Task: estimate the r2SCANh result for chalcopyrite CuAlS2 (I-42d).
Answer: bulk modulus 87 GPa
As measured, it has a bulk modulus of 94 GPa (chalcopyrite).

Q: What does PBE+D3 give for o-LuFeO3?
A: The lattice constant a is 5.583 Å, the lattice constant b is 7.561 Å and the lattice constant c is 5.180 Å.
In the lab, LuFeO3 (Pnma) shows a = 5.547, b = 7.565, c = 5.213 Å (diffraction, on the paper's own axes).

Q: What does PBE0 give for Pd3P2S8 (P-3m1, trigonal) (cell and ions relaxed in r2SCAN+rVV10)?
A: The calculated band gap is 3.31 eV.
Measurements on it find a band gap of 2.12 eV.

Q: What does B3LYP give for LiGdF4 (I41/a)?
A: The isotropic shear modulus is 33.4 GPa, the isotropic Young's modulus is 87.8 GPa, the isotropic Poisson's ratio is 0.314, the elastic constant C11 is 114 GPa, the elastic constant C12 is 51.8 GPa and the elastic constant C13 is 59.3 GPa.

Q: What does PBE+U give for normal spinel ZnFe2O4?
A: The bulk modulus is 159 GPa.
Measurements on ZnFe2O4 (Fd-3m) find a bulk modulus of 180 GPa (franklinite, spinel, 298 K, isothermal, K' fixed at 4, high-pressure X-ray diffraction).

Task: estimate the LDA result for SeO2 (P42/mbc, tetragonal).
Answer: lattice constant a 8.068 Å and lattice constant c 4.990 Å
Experiment gives it a = 8.35, c = 5.05 Å (tetragonal).

Q: What does rVV10 give for wurtzite ZnS?
A: The volume is 20.3 Å³ per atom.
In the lab, it shows a volume of 19.81 Å³/atom (diffraction).

Q: What does r²SCAN give for quartz-type GeO2?
A: The volume is 13.6 Å³ per atom.
Experimentally, GeO2 (P3121) has a volume of 13.54 Å³/atom (298 K, diffraction).

Q: What does optB86b-vdW give for V2CAs MAX phase?
A: The formation energy is -0.61 eV per atom.

Q: What does vdW-DF-cx give for akimotoite (MgSiO3) (R-3)?
A: The volume is 8.9 Å³ per atom.
Experimentally, it has a volume of 8.75 Å³/atom (diffraction).

Q: What does HSEsol give for SrFe12O19 (P63/mmc)?
A: The spin moment of Fe is 3.97 μB and the spin moment of O is 0.39 μB.

Task: estimate the PBE0 result for Ti2CS (P63/mmc, hexagonal).
Answer: elastic constant C33 399 GPa, elastic constant C44 175 GPa and elastic constant C66 112 GPa

Task: estimate the LDA result for MnB4 (P21/c).
Answer: spin moment of Mn 0.00 μB

Q: What does HSE06+D3 give for 1T-TiSe2 (P-3m1, trigonal)?
A: The isotropic shear modulus is 34.8 GPa, the isotropic Young's modulus is 83.4 GPa, the isotropic Poisson's ratio is 0.199, the elastic constant C11 is 130 GPa, the elastic constant C12 is 26.9 GPa and the elastic constant C13 is 19.4 GPa.
Measurements on TiSe2 (P-3m1) find a C11 of 120 GPa and a C12 of 42 GPa (trigonal, single crystal, inelastic neutron scattering).

Q: What does r2SCANh give for cubic Y2O3 (Ia-3, cubic)?
A: The lattice constant a is 10.594 Å.
As measured, it has a = 10.6 Å.

Task: estimate the LAK result for zircon-type TbVO4.
Answer: bulk modulus 142 GPa
Experimentally, it has a bulk modulus of 122 GPa (zircon, powder, 300 K, high-pressure synchrotron XRD).

Q: What does LC-ωPBE give for SbSBr (Pnma, orthorhombic) (cell and ions relaxed in r2SCAN+rVV10)?
A: The calculated band gap is 6.81 eV.
Experimentally, it has a band gap of 2.2 eV.

Task: estimate the LDA result for MoF5 (C2/m).
Answer: magnetic moment 0.00 μB per atom

Task: estimate the HSE06 result for Ti4O7 (P-1, triclinic) (geometry optimized at the r²SCAN+U level).
Answer: calculated band gap 1.24 eV
In experiments on Ti4O7 (phase not stated), the optical gap is 0.25 eV (low-temperature phase, absorption onset near 5 um, optical absorption onset).

Q: What does rev-vdW-DF2 give for paraelectric SbSI?
A: The lattice constant a is 8.543 Å, the lattice constant b is 4.089 Å and the lattice constant c is 10.272 Å.
In experiments on it, a = 8.533, b = 4.104, c = 10.142 Å (powder, 300 K, synchrotron XRD, on the paper's own axes).

Q: What does optB86b-vdW give for Sn2P2S6 (Pc, monoclinic)?
A: The lattice constant a is 6.563 Å, the lattice constant b is 7.458 Å, the lattice constant c is 11.268 Å and the cell angle β is 124.21 degrees.
When Sn2P2S6 (Pc) is measured, a = 6.529, b = 7.485, c = 11.317 Å (on the paper's own axes).

Q: What does r2SCANh give for gamma-tungsten oxide (W18O49)?
A: The lattice constant a is 14.017 Å, the lattice constant b is 3.772 Å, the lattice constant c is 17.678 Å and the cell angle β is 110.58 degrees.
As measured, it has a = 18.318, b = 3.783, c = 14.028 Å (diffraction structure refinement, on the paper's own axes).

Q: What does G0W0@HSE06 give for hexagonal Na3Sb (P63/mmc, hexagonal) (cell and ions relaxed in r2SCAN+rVV10)?
A: The calculated band gap is 1.54 eV.
When it is measured, the band gap is 1.1 eV (hexagonal, Na3As type, n-type).

Q: What does PBEsol give for Na3WO4Cl (P4/nmm, tetragonal)?
A: The formation energy is -2.10 eV per atom.

Task: estimate the optB88-vdW result for α-CdSO4.
Answer: formation energy -1.46 eV per atom
In the lab, CdSO4 (Pmn21) shows a formation enthalpy of -933.2 kJ/mol (powder, standard thermochemical table).

Task: estimate the B3LYP result for post-perovskite CaPtO3.
Answer: bulk modulus 157 GPa

Q: What does PBE0 give for K2CuNbS4 (Fddd, orthorhombic)?
A: The calculated band gap is 3.79 eV.

Task: estimate the revPBE result for o-Fe7C3 (Pnma, orthorhombic).
Answer: formation energy 0.09 eV per atom

Task: estimate the AM05 result for L12 Cu3Au (Pm-3m, cubic).
Answer: elastic constant C33 214 GPa, elastic constant C44 83.9 GPa and elastic constant C66 83.9 GPa
Experiment gives it a C44 of 66.3 GPa (single crystal).

Task: estimate the SCAN result for rock-salt SrS (Fm-3m, cubic) (remark: without LO-TO splitting).
Answer: highest zone-center phonon 194 cm⁻¹
In experiments on it, the zone-centre TO phonon is 194 cm⁻¹ (NaCl type).

Q: What does PBEsol give for hexagonal P4O10?
A: The calculated band gap is 5.75 eV.
When P4O10 (amorphous) is measured, the optical gap is 8.6 eV (UV absorption edge).

Q: What does AM05 give for Os2Si3 (Pbcn)?
A: The formation energy is -0.53 eV per atom.
Experiment gives it a formation enthalpy of -49.5 kcal/mol, or -0.429 eV/atom (298 K).